First-principles data

CH3Cl in P21/c | DD-r2SCANH | computed lowest direct band-gap energy E_dir: 9.437 eV
CaCdPH in #186, (0001) biaxial strain, ε = +2% | DFT (r2SCAN) | computed lowest direct band-gap energy E_dir: 1.606 eV
Ba2UZnO6 in #225 | DSH | computed lowest direct band-gap energy E_dir: 4.906 eV
cubic AgTaO3 | B3LYP | computed lowest direct band-gap energy E_dir: 4.063 eV | polycrystalline shear modulus in the Voigt-Reuss-Hill approximation: 101.0 GPa | Hill-averaged Young's modulus: 261.7 GPa | elastic modulus C11: 429.8 GPa | elastic modulus C12: 105.6 GPa | elastic modulus C44: 72.85 GPa
Li2O in #62, under an applied pressure of 16 GPa | DD-RSH-CAM | computed lowest direct band-gap energy E_dir: 11.20 eV
ZrTiO4 in #109, under an applied pressure of 12 GPa | revTPSS | computed lowest direct band-gap energy E_dir: 2.686 eV; vs observed: ZrTiO4 (alloy, Pbcn) at ambient pressure: band gap 3.65 eV (diffuse reflectance at room temperature)
PbCd3S2Se2 in R3m | DFT (r2SCAN) | computed lowest direct band-gap energy E_dir: 1.577 eV
Sn3Br2I4 in #164, under an applied pressure of 4 GPa | hybrid DFT (HSE06) | computed lowest direct band-gap energy E_dir: 1.894 eV
monoclinic benzene (C6H6) in P21/c, +3% biaxial strain in the (001) plane, other dimensions held | DD-PBE0 | computed lowest direct band-gap energy E_dir: 7.292 eV
Rb2Ag2HfS4 in #21 | evGW0@PBEsol | computed lowest direct band-gap energy E_dir: 3.619 eV
vacancy-ordered double perovskite Cs2TeBr6 in #225 | r2SCAN0 | computed lowest direct band-gap energy E_dir: 3.804 eV
C10H4O2S4 in #2 | HSE06+D3 | computed lowest direct band-gap energy E_dir: 1.991 eV | directionally averaged hole effective mass (harmonic mean): 3.896 m0
Ag2SnCl6 in R-3, -3% biaxial strain in the (0001) plane | DD-PBE0 | computed lowest direct band-gap energy E_dir: 3.928 eV
GaAsAl4N2P4 in #8 | hybrid DFT (HSE06) | computed lowest direct band-gap energy E_dir: 1.959 eV
C18H12Br4 in P-1, -1.2% biaxial strain in the (001) plane | M06-HF | computed lowest direct band-gap energy E_dir: 6.723 eV
PbMgYTaO6 in #216 | sX-LDA | computed lowest direct band-gap energy E_dir: 4.426 eV